Simulation summary

Q: What does hybrid DFT (HSE06) give for trigonal Hg3MgSeTe3 [P3m1]?
A: The computed band-gap energy is 0.2 eV.

Q: What does DFT (r2SCAN) give for rhombohedral ZnPtSr2 [R3m]?
A: The mean density of states in a window of roughly ±0.2 eV centred on E_F is 0.529 states/eV per atom.

Task: estimate the DFT (r2SCAN) result for triclinic C4H5N3O2 [P1] (+2% [010] uniaxial strain).
Answer: hole eff. mass (directional harmonic avg.) 1.766 m0

Q: What does DFT (r2SCAN) give for Zr4Ti4CuAg3 [Cm] (-1.5% biaxial strain in the (010) plane)?
A: The largest Zr–ligand distance in the first coordination shell is 3.154 Å and the perpendicular strain ε_⊥ along the (010) normal is 1.706 %.

Q: What does DFT (PBEsol) give for cubic Ir2FeZn [Fm-3m]?
A: The bulk modulus B_0 is 259 GPa.

In experiments on MoSSe (Janus 1H monolayer, P3m1), the optical gap is 1.75 eV (monolayer, 77 K, photoluminescence).
Q: What does LAK give for 2H-MoSSe [P63mc]?
A: The computed band-gap energy is 0.0 eV.

Task: estimate the SevenNet-l3i5 (machine-learned potential) result for rhombohedral ordered Ge1.5Si1.5C2 [R3m] (remark: without LO-TO splitting).
Answer: top zone-centre optical mode 1032 1/cm

Q: What does optB88-vdW give for cubic ScSrBa2O6 [Fm-3m]?
A: The mean density of states in a window of roughly ±0.2 eV centred on E_F is 1.661 states/eV per atom.

Task: estimate the hybrid DFT (HSE06) result for BaCaNH [P63mc] (+2.4% uniaxial strain along [0001], other dimensions held) (remark: doubtful: two programs disagree under PBEsol).
Answer: hole eff. mass (directional harmonic avg.) 1.771 m0

Q: What does DFT (r2SCAN) give for trigonal Ti2VSi3C6 [P3m1] (pressure: 6 GPa)?
A: The relative change in volume ΔV/V_0 is -2.843 %.

Q: What does MACE-MPA-0 (machine-learned potential) give for Fe3Mn2PdNi6 [Pmm2]?
A: The G_Hill is 90.90 GPa, the Young's modulus E in the Hill approximation is 228.6 GPa, the Poisson's ratio (Voigt–Reuss–Hill average) is 0.258, the longitudinal sound velocity v_l (polycrystalline) is 5.678 km s⁻¹, the polycrystalline transverse sound velocity is 3.245 km s⁻¹ and the Debye temperature from elastic constants is 471.6 K.

Q: What does DFT (r2SCAN) give for orthorhombic Ga6Co5V [Immm]?
A: The ΔE_f is -0.2 eV atom⁻¹.

Q: What does MACE-MPA-0 (machine-learned potential) give for monoclinic V5S8 (pentavanadium octasulfide) [C2/m]?
A: The cell volume per atom is 16 Å³ per atom.

Task: estimate the MS1 result for tetragonal PtCo4Ir2GeSi4 [I4mm] (remark: doubtful: it includes the strain energy of another functional's geometry).
Answer: ΔE_f -0.3 eV atom⁻¹

Task: estimate the WC result for rhombohedral Pb3HgS3Se [R3m] (remark: doubtful: it includes the strain energy of another functional's geometry).
Answer: ΔE_f -0.5 eV atom⁻¹

In experiments on CrSi2 (P6222), the refractive index is 1.214 (at 193.7 nm, polycrystalline film, synchrotron ellipsometry).
Task: estimate the DFT (r2SCAN) result for CrSi2 [Fddd] (+2.25% shear strain between [010] and [100]).
Answer: onset of the high-absorption region (α ≥ 10/μm) 0.979 eV, reflectance at 589 nm 50.31 %, refractive index n (λ = 589 nm) 4.369, imaginary part of the refractive index at 589 nm 2.519, refractive index n (λ = 193 nm) 2.656 and imaginary part of the refractive index at 193 nm 3.937

Task: estimate the DFT (r2SCAN) result for orthorhombic SnAlLiSc [Pmmm] (at the lattice parameters of ScAgAlSn).
Answer: mean density of states in a window of roughly ±0.2 eV centred on E_F 0.284 states/eV per atom, Fermi velocity averaged over the Fermi surface 6.939 10⁵ m/s, G_Hill 49.91 GPa, Young's modulus E in the Hill approximation 117.5 GPa, Poisson's ratio (Voigt–Reuss–Hill average) 0.178 and longitudinal sound velocity v_l (polycrystalline) 5.486 km s⁻¹

Task: estimate the DFT (r2SCAN) result for cubic AlCu2Ti [Pm-3m].
Answer: mean density of states in a window of roughly ±0.4 eV centred on E_F 0.478 states/eV per atom, spin polarization P close to the Fermi level 0.57 %, highest spin moment of any atom 1.034 μB and total energy with respect to the Fm-3m-ordered phase 95.22 meV atom⁻¹

Q: What does MACE-MPA-0 (machine-learned potential) give for hexagonal Zn2PtGe [P63/mmc]?
A: The ΔE_f is -0.3 eV atom⁻¹.

Q: What does DFT (r2SCAN) give for rhombohedral LiGeP [R3m]?
A: The ΔE_f is -0.4 eV atom⁻¹.

Q: What does HSE06+D3 give for monoclinic benzene (C6H6) (pressure: 0.5 GPa)?
A: The computed direct band gap is 5.399 eV.

Task: estimate the hybrid DFT (HSE06) result for monoclinic SnBaSb2O8 [C2/m].
Answer: computed band-gap energy 3.6 eV

Task: estimate the RS-DDH result for cubic Bi4IrCo3Ti4 [P-43m].
Answer: computed direct band gap 0.770 eV and median photon energy hν for optical transitions 2.775 eV

Q: What does rVV10 give for Zr4AgIn3 [P4/mmm]?
A: The mean density of states in a window of roughly ±0.2 eV centred on E_F is 0.696 states/eV per atom.

Task: estimate the r²SCANh result for orthorhombic CH3Cl3Sn [Pnma] (+2.4% shear, axes [001] and [010]).
Answer: computed band-gap energy 5.0 eV

Q: What does DFT-LDA give for tetragonal SnCdLi2S4 [I-42m]?
A: The m_e* is 0.23 m0.

Q: What does SCAN+rVV10 give for Mg6Pt2Ag [P-3m1]?
A: The ΔE_f is -0.6 eV atom⁻¹.

Q: What does hybrid DFT (HSE06) give for In3GaSb4 [R-3m]?
A: The computed band-gap energy is 0.0 eV.

Q: What does HSE06+D3(BJ) give for monoclinic Nb2PdSe6 [C2/m]?
A: The computed band-gap energy is 0.0 eV.

Q: What does SevenNet-0 (machine-learned potential) give for rhombohedral Ga3InN2As2 [R3m]?
A: The elastic modulus C11 is 44.28 GPa, the elastic modulus C12 is 45.60 GPa, the elastic modulus C13 is 46.73 GPa, the elastic modulus C33 is 112.7 GPa and the elastic modulus C44 is 7.11 GPa.

Task: estimate the HSEsol result for tetragonal SnCuPd2 [P4/mmm].
Answer: mean density of states in a window of roughly ±0.2 eV centred on E_F 0.312 states/eV per atom, Fermi velocity averaged over the Fermi surface 8.376 10⁵ m/s, G_Hill 56.11 GPa, Young's modulus E in the Hill approximation 151.4 GPa, elastic modulus C11 215.2 GPa and elastic modulus C12 135.2 GPa

Task: estimate the DFT (PBEsol) result for V3Cr4Si [Pmmm].
Answer: cell volume per atom 12 Å³ per atom